[PBE+D3(BJ)] ordered W0.5Mo0.5Se2 (Pmma, #51), two-dimensional crystal, layer count 3: CBM depth below vacuum = 3.96 eV
[HSE06@PBE] wurtzite GaN, (10-10) slab, film thickness 5.6 Å: CBM depth below vacuum = 3.65 eV; vs lab value: electron affinity 4.06 eV ((10-10) face, scanning tunnelling spectroscopy in vacuum)
[HSE06] t-LaVO4, (110) slab, film thickness 10.5 Å: CBM depth below vacuum = 3.74 eV
[HSE06] NaOH, sheet: CBM depth below vacuum = 1.28 eV
[PBEsol+D3(BJ)] AlOF (Pmmn, #59), two-dimensional crystal, 1 monolayer: CBM depth below vacuum = 2.27 eV
[HSE06@PBE] rutile-type ZrO2 (P42/mnm, #136), (001) slab, film thickness 8.2 Å: CBM depth below vacuum = 1.45 eV; vs lab value: ZrO2 (phase not stated): electron affinity 2.5 eV
[SCAN] SbI3, two-dimensional crystal: CBM depth below vacuum = 3.91 eV
[HSE03] MoS2, antimony replacing sulfur in a sheet, x_Sb = 4.17% (remark: doubtful: the k-mesh, or the interpolation on it, may be too coarse): CBM depth below vacuum = 5.53 eV